Computed values

Formula & Space group & System & Method & Calculated bandgap energy [eV] & expt. \\
\hline
rhombohedral BiSbSeTe2 & R3m & 2D sheet, 1L & HSE06@PBE & 1.12 & - \\
(010)-oriented monoclinic Al3PAsSb surface & Cm & thickness t = 6.1 Å & revPBE & 0.19 & - \\
(001)-oriented monoclinic zirconia surface & P21/c & thickness t = 7.8 Å & HSE06@PBE & 5.85 & bulk ZrO2 (P21/c): band gap 5.5 eV \\
orthorhombic BO2N & Pmm2 & 2D sheet, 1L & LDA & 0.25 & - \\
(0001)-oriented ilmenite-type magnesium metasilicate surface & - & thickness t = 9.1 Å & PBEsol+D3 & 4.12 & bulk MgSiO3 (enstatite, Pbca): band gap 8.8 eV (300 K, normal-incidence specular reflectance) \\
(10-10)-oriented trigonal ordered Ge0.75Sn0.25 surface & P-3m1 & 3.6 Å slab, dangling bonds saturated with H & PBE & 1.12 & - \\
Bi2Te3 & R-3m & sheet, 2 layers & r²SCAN+D3(BJ) & 0.77 & Bi2Te3 (rhombohedral tetradymite, R-3m): band gap 0.14 eV (film, 10 layers, 300 K, ARPES) \\
wurtzite CdS & P63mc & - & r²SCAN & 1.68 & band gap 2.42 eV \\
trigonal CrNb2Ta3N6 & P3 & - & PBE & 0.00 & - \\
(010)-oriented monoclinic Ga2InN3 surface & Cm & thickness t = 15.0 Å & HSE06@PBE & 1.66 & - \\
(11-20)-oriented trigonal H2Cd2O2BrCl surface & P3m1 & thickness t = 7.4 Å & r²SCAN & 3.44 & - \\
trigonal Li2NaH3 & P-3m1 & - & HSE06@PBE & 4.86 & - \\
CaHBr & P4/nmm & sheet, 1 layer & PBE+D3 & 4.24 & - \\
HfTiO4 & P2/c & (001) surface, 10.1 Å film & PBE & 2.20 & HfTiO4 (orthorhombic, Pbcn): optical gap 3.42 eV (film, annealed, indirect allowed transition, XPS Hf:Ti 0.38:0.62, optical absorption) \\
monoclinic In2CdSe2S2 & C2 & - & HSE06 & 2.14 & In2CdSe2S2 (phase not stated): band gap 1.95 eV (298 K) \\
monoclinic ordered InSe0.75S0.25 & Cm & 2D sheet, 1L & HSE06@PBE & 2.39 & - \\